Simulation summary

Calculations on the Mg-Hg-Sn compound Mg6HgSn (space group P4/mmm, No. 123) with r²SCAN+rVV10 yield a mean density of states in a window of roughly ±0.2 eV centred on EF of 0.381 states/eV per atom.

With PBEsol, we obtain for a sheet of GaSbSe2Te (+4.5% biaxial strain in its plane) (remark: doubtful) an electron affinity (EA) of 5.46 eV.

With r²SCAN+SOC, we obtain for the tin germanide SnGe (space group P63mc, No. 186) a cell volume per atom of 28.7 A^3/atom.

With r²SCAN+rVV10, we obtain for the ruthenium nickel silicide RuNiSi2 (space group Pmn21, No. 31) a cell volume per atom of 12.7 A^3/atom.

With SCAN, we obtain for LaTiAl2O6 (space group P-3m1) (remark: doubtful: it includes the strain energy of another functional's geometry) an enthalpy of formation of -3.22 eV per atom.

Calculations on the lithium niobium bismuth oxide Li2NbBiO6 (space group R3, No. 146) with SevenNet-0 (machine-learned potential) yield an isotropic shear modulus μ (Hill approximation) of 23.36 GPa, a VRH-averaged elastic modulus E of 62.49 GPa, an elastic tensor component C11 of 143.7 GPa, an elastic tensor component C12 of 72.57 GPa, an elastic tensor component C13 of 21.75 GPa and an elastic tensor component C33 of 91.01 GPa.

Calculations on NiPdGeSi (space group Pmn21, No. 31) with PBE yield a mean density of states in a window of roughly ±0.2 eV centred on EF of 0.278 states/eV per atom.

With PET-OMAD-S (machine-learned potential), we obtain for TiTaGeSi3 (space group C2) (-2.4% biaxial strain in the (100) plane) an E_strain of 19.34 meV per atom and an average in-plane stress (σxx + σyy)/2 (tensile > 0) of -9.279 GPa.

With r²SCAN, we obtain for hcp Fe (remark: doubtful) a Debye temperature from elastic wave velocities of 705.9 K. When Fe (α (bcc), Im-3m) is measured, the Debye temperature is 470 K (ferromagnetic).

Calculations on the zirconium titanium oxide ZrTiO4 (space group I-4m2, No. 119) with PBE (remark: without LO-TO splitting) yield a highest optical phonon frequency at Γ of 644 1/cm. Measurements on ZrTiO4 (zirconium titanate, Zr/Ti disordered, Pbcn) find a highest zone-centre phonon of 790 cm⁻¹ (powder, Raman spectroscopy).

With MS2, we obtain for a sheet of NiO (+1% biaxial strain in its plane) a mean density of states in a window of roughly ±0.2 eV centred on EF of 0.541 states/eV per atom, a spin polarization P close to the Fermi level of -46.57 %, a maximum atom-resolved spin moment of 1.083 μB, an E_strain of 3.933 meV per atom and an average in-plane stress (tensile positive) of 1.993 N/m.

With r²SCAN, we obtain for Cd3Be3S5Se (space group P3m1) an electron effective mass m* of 0.28 m0.

Calculations on 10H-SiC (space group P3m1, No. 156) (+3.6% biaxial strain in the (0001) plane) with PBEsol (remark: without LO-TO splitting) yield a highest optical phonon frequency at Γ of 911 1/cm. In the lab, unstrained SiC (3-layer polytype, F-43m) shows a highest zone-centre phonon of 795 cm⁻¹ (Raman).

With rev-vdW-DF2, we obtain for the magnesium tin oxide MgSnO2 (space group P4mm, No. 99) a hole effective mass (harmonic mean over directions) of 0.994 m0.

Calculations on SnGeSi (space group Imm2, No. 44) (+3% uniaxial strain along [100], other dimensions held) with PBE (remark: doubtful) yield a mean density of states in a window of roughly ±0.2 eV centred on EF of 0.076 states/eV per atom.

With PBE+D3(BJ), we obtain for ZrHfBr4Cl4 (space group P2, No. 3) (+1.5% uniaxial strain along [100]) a first-shell Cl bond distance (max.) of 2.640 Å and an avg. transverse strain εT of -0.360 %.

Calculations on the lead hafnium zirconium oxide Pb2HfZrO6 (space group P4/mmm, No. 123) with r²SCAN (remark: doubtful: it includes the strain energy of another functional's geometry) yield an enthalpy of formation of -2.77 eV per atom.

Calculations on the copper gallium oxide CuGaO2 (space group R3m, No. 160) (at 1.5 GPa) with r²SCAN yield a mean density of states in a window of roughly ±0.2 eV centred on EF of 0.359 states/eV per atom and an average electron speed at the Fermi level of 1.724 10⁵ m/s.

Calculations on the Fe-Co-Pt-Ni compound FeCo3PtNi3 (space group P-4m2, No. 115) with r²SCAN yield a net magnetization of 1.38 μB/atom.

With PET-OMat-S (machine-learned potential), we obtain for S (space group Pbam) (at 4.5 GPa) a ΔH relative to P3221 of 224.4 meV per atom.

With PBE0@PBE, we obtain for SnHfGe2O8 (space group I-4m2, No. 119) a calculated minimum direct energy gap of 4.527 eV.

With r²SCAN, we obtain for a 2D slab of W3S5Se (+0.75% uniaxial strain along a shortest lattice vector) an electron effective mass m* of 0.30 m0.

With PBE, we obtain for the Sc-Ni-Al compound Sc2Ni2Al (space group P4/mbm, No. 127) a lattice parameter along the a axis of 6.944 Å and a c of 3.353 Å.

Calculations on löllingite-type RuAs2 (-0.75% uniaxial strain along [010]) with r²SCAN yield an E_strain of 1.103 meV per atom and a uniaxial normal stress (compression negative) of -2.804 GPa.

Calculations on the Zr-Au-In compound Zr2Au2In (space group P4/mbm, No. 127) with PBEsol yield a mean density of states in a window of roughly ±0.2 eV centred on EF of 0.606 states/eV per atom.

With SCAN, we obtain for Al4AsSb3 (space group I-42m, No. 121) a lowest zone-centre optic mode frequency (negative when imaginary) of 75.41 1/cm.

Calculations on BaCu3O4 (space group Cmmm) (+3% biaxial strain in the (001) plane) with r²SCAN+D3(BJ) yield a mean density of states in a window of roughly ±0.2 eV centred on EF of 0.399 states/eV per atom.

Calculations on a 2D slab of SiPS3 with optB86b-vdW yield a hole effective mass (harmonic mean over directions) of 0.682 m0.

Calculations on L12 LaTl3 (space group Pm-3m) with SCAN (remark: doubtful: it includes the strain energy of another functional's geometry) yield an enthalpy of formation of -0.49 eV per atom. Experiment gives it a formation enthalpy of -43.27 kcal/mol (AuCu3 type, 298 K, DTA).

With PBEsol, we obtain for the Rh-Cu-Al compound RhCuAl4 (space group P4/mmm, No. 123) (at 5 GPa) a mean density of states in a window of roughly ±0.2 eV centred on EF of 0.449 states/eV per atom.

With PBE, we obtain for 10H-ZnS (space group P63mc, No. 186) (-0.8% biaxial strain in the (0001) plane) a cell volume per atom of 20.0 A^3/atom. Experiment gives unstrained ZnS (10-layer polytype, P63mc) a volume of 19.76 Å³/atom (diffraction).

With rev-vdW-DF2, we obtain for Sn2STe3 (space group P3m1) an enthalpy of formation of -0.10 eV per atom.